Calculated properties

Within r2SCAN+SOC, C2SiTa3 [P6_3/mmc] is found to have a volume of 12.8 Å3/atom. As measured, Cu2As (P4/nmm) has a volume of 14.21 Å³/atom (diffraction). Cu2As [Fm-3m] was studied in HSE12, where its volume equals 15.3 Å3/atom. Al2GaIn3N6 [P3m1] ((0001) in-plane biaxial strain of +2.4%) was studied in DFT-r2SCAN, where its volume equals 13.5 Å3/atom. As2BIn2Sb [Imm2] was studied in revTPSS, where its volume equals 24.5 Å3/atom. Within MS1, CsClF2 [R-3m] is found to have a volume of 31.1 Å3/atom. Within MACE-MPA-0 (machine-learned potential), ordered Mg0.25Zn0.75O [Pmmm] is found to have a volume of 10.1 Å3/atom. ordered Mg0.75Zn0.25O [C2/m] was studied in optB88-vdW, where its volume equals 9.6 Å3/atom. Al4CuIr [P4/mcc] was studied in DFT-PBEsol, where its volume equals 15.4 Å3/atom. As measured, Li3NbO4 (C2/m) has a volume of 9.48 Å³/atom (300 K, diffraction). lithium orthoniobate (Li3NbO4) [I4/mmm] was studied in DFT-PBEsol, where its volume equals 8.9 Å3/atom. Within DFT-r2SCAN, As2BiNa3Sr3Zn3 [Imm2] is found to have a volume of 26.5 Å3/atom. PtRh3 [I4/mmm] was studied in DFT-PBEsol, where its volume equals 13.9 Å3/atom. GaAl3PAs3 [Cm] (-0.5% biaxial strain in the (010) plane) was studied in PET-OMAD-S (machine-learned potential), where its volume equals 22.1 Å3/atom. Within MACE-MPA-0+D3(BJ) (machine-learned potential), OSb2Se2 [C2/m] is found to have a volume of 23.5 Å3/atom. Within DFT-PBEsol, GaGeNaSSe3 [P1] is found to have a volume of 26.4 Å3/atom. AgHfMgZn [F-43m] was studied in DFT-HSE06, where its volume equals 18.2 Å3/atom. Within DFT-PBEsol, NiSiZr [Imma] is found to have a volume of 14.1 Å3/atom. NbRu3Si2 [P4/mmm] was studied in MS0, where its volume equals 13.4 Å3/atom. Experimentally, Li3Sb (Fm-3m) has a volume of 17.75 Å³/atom (diffraction). Li3Sb [Fm-3m] was studied in DFT-HSE06, where its volume equals 17.3 Å3/atom. Within HISS, BaMg [P4/mmm] is found to have a volume of 42.6 Å3/atom. Measurements on Br2Na4O (I4/mmm) find a volume of 21.77 Å³/atom (diffraction). Within optPBE-vdW, Br2Na4O [I4/mmm] is found to have a volume of 22.0 Å3/atom. aluminum niobate (AlNbO4) [Cmmm] was studied in DFT-r2SCAN, where its volume equals 10.3 Å3/atom. Within DFT-HSE06, KMg2Cd2Bi3 [R-3m] is found to have a volume of 32.8 Å3/atom. cesium graphite (CsC8) [P6/mmm] was studied in MACE-MPA-0 (machine-learned potential), where its volume equals 14.0 Å3/atom. Within DFT-PBEsol, ordered Cd0.8Hg0.2Se [R3m] (under an applied pressure of 4 GPa) is found to have a volume of 26.5 Å3/atom. GeSb2Sc2Te7 [P-3m1] was studied in rVV10, where its volume equals 32.0 Å3/atom. Within PET-OMAD-S (machine-learned potential), AsTaY [I4/mmm] is found to have a volume of 19.8 Å3/atom. Within optB86b-vdW, AgSi2SrZn2 [P-3m1] is found to have a volume of 19.3 Å3/atom. Within DFT (LDA), ordered ZnSe0.5Te0.5 [I-42d] is found to have a volume of 24.5 Å3/atom. Within DFT-PBEsol, CuV5 [P2/m] is found to have a volume of 12.7 Å3/atom. Within DFT-r2SCAN, Co2CuMnN [P4/mmm] is found to have a volume of 10.8 Å3/atom. Within vdW-DF3-opt1, FK2NbO3 [I4mm] is found to have a volume of 15.1 Å3/atom. PtWZr6 [I4/mmm] (under an applied pressure of 1.5 GPa) was studied in PET-OMAD-S (machine-learned potential), where its volume equals 19.7 Å3/atom.